DFT results

As measured, As2S3 (P21/c) has a volume of 23.38 Å³/atom (diffraction). At the HSEsol level, orpiment (As2S3) (space group P21/c) shows a V/N of 23.6 Å3/atom.
At the vdW-DF-cx level, Ti2InC (space group P63/mmc) shows an effective isotropic shear modulus μ of 104 GPa, an isotropic Young's modulus of 251 GPa, an isotropic Poisson ratio ν of 0.200, a C$_{11}$ of 301 GPa, a C$_{12}$ of 72.1 GPa and a C$_{13}$ of 61.4 GPa.
As measured, Ru2Ge3 (P-4c2) has a band gap of 0.34 eV (tetragonal high-temperature phase, high-temperature phase, gap derived from resistivity, resistivity vs temperature). At the CAM-B3LYP level, Ru2Ge3 (space group P-4c2) (on the r2SCAN structure) shows a calculated band-gap energy of 3.06 eV.
Measurements on SrIn2O4 (Pnma) find a volume of 13.10 Å³/atom (diffraction). According to DFT (PBE), SrIn$_2$O$_4$ (space group Pnma, no. 62) has a V/N of 13.8 Å3/atom.
According to DFT-LDA, BiTeI (space group P3m1, no. 156) has a V/N of 35.7 Å3/atom.
Experimentally, MnI2 (P-3m1) has a band gap of 4.4 eV (film, 1 layer, scanning tunnelling microscopy and spectroscopy). According to r2SCANh, MnI2 (space group P-3m1) has a calculated E$_g$^dir of 3.64 eV.
Measurements on Ca2Ge (Pnma) find a = 7.734, b = 4.834, c = 9.069 Å (diffraction, on the paper's own axes). According to vdW-DF3-opt2, Ca2Ge (space group Pnma) has an a-axis lattice constant of 7.521 Å, a unit cell dimension b of 4.811 Å and a cell parameter along the c axis of 8.949 Å.
Experiment gives CoGa3 (P42/mnm) a volume of 15.64 Å³/atom (diffraction). At the MACE-MPA-0 (a learned potential that was trained on PBE), at its own relaxed structure and not DFT's level, CoGa3 (space group P42/mnm) shows a V/N of 15.7 Å3/atom.
Experiment gives CaCO3 (R-3c) a bulk modulus of 76.8 GPa (calcite, isotropic polycrystalline average). At the PBE0 level, calcite CaCO$_3$ shows a B$_0$ of 79 GPa.
As measured, ScRu (Pm-3m) has a = 3.203 Å (CsCl type). According to vdW-DF-cx, B2 ScRu has an a-axis lattice constant of 3.171 Å.
Experiment gives Ga2SnGeS6 (Fdd2) a volume of 23.79 Å³/atom (298 K, diffraction). According to HSE06 hybrid DFT, Ga$_2$SnGeS$_6$ (space group Fdd2, no. 43) has a V/N of 24.8 Å3/atom.
According to vdW-DF3-opt2, wolframite InNbO$_4$ has a calculated band-gap energy of 3.20 eV.
At the HSE06+D3 level, ScCu$_2$ (space group I4/mmm, no. 139) shows an a-axis lattice constant of 3.221 Å and a cell parameter along the c axis of 8.225 Å.
Experiment gives Mo2C (Pbcn) a formation enthalpy of -52.3 kJ/mol (orthorhombic, 298 K). At the LAK level, orthorhombic Mo$_2$C shows an E$_{form}$ of -0.07 eV/atom.
According to revPBE+D3, C40 VSi$_2$ has a local spin moment on V of 0.00 μB.
Experiment gives CaO (Fm-3m) a volume of 13.91 Å³/atom (diffraction). At the MACE-MPA-0 (a learned potential that was trained on PBE), at its own relaxed structure and not DFT's level, rock-salt CaO (space group Fm-3m) shows a V/N of 14.1 Å3/atom.
At the r2SCAN0 level, forsterite (Mg$_2$SiO$_4$) shows a C$_{33}$ of 352 GPa, a C$_{44}$ of 88.6 GPa and a C$_{66}$ of 73.3 GPa.
As measured, WB (I41/amd) has a formation enthalpy of -66.1 kJ/mol (tetragonal, 298 K). According to vdW-DF3-opt2, α-WB (space group I41/amd) has an E$_{form}$ of -0.37 eV/atom.
According to r2SCAN+U, BaMnO$_3$ (space group P6$_3$mc, no. 186) (remark: the highest of several in any direction; with HSE06's ε∞) has a LO phonon frequency at Γ of 690 1/cm.
In experiments on CePO4 (P21/c), the volume is 12.45 Å³/atom (diffraction). At the B3LYP level, monazite CePO$_4$ shows a V/N of 13.0 Å3/atom.
Experiment gives GdFeO3 (Pnma) a = 5.598, b = 7.671, c = 5.352 Å (295 K, powder XRD, on the paper's own axes). At the RPBE level, orthorhombic gadolinium orthoferrite shows an a-axis lattice constant of 5.721 Å, a unit cell dimension b of 7.792 Å and a cell parameter along the c axis of 5.406 Å.
Experimentally, NbC (Fm-3m) has a volume of 11.16 Å³/atom (diffraction). According to PET-OMATPES (a learned potential that was trained on r2SCAN), at its own relaxed structure and not DFT's, cubic NbC has a V/N of 11.4 Å3/atom.
According to r2SCAN+D3, CsSCN (space group Pnma, no. 62) has an effective isotropic shear modulus μ of 5.53 GPa, an isotropic Young's modulus of 14.8 GPa, an isotropic Poisson ratio ν of 0.337, a C$_{11}$ of 20.2 GPa, a C$_{12}$ of 7.8 GPa and a C$_{13}$ of 16.2 GPa.
At the AM05 level, cubic Laves phase HfCo$_2$ shows a local spin moment on Hf of 0.03 μB and a local spin moment on Co of 0.26 μB.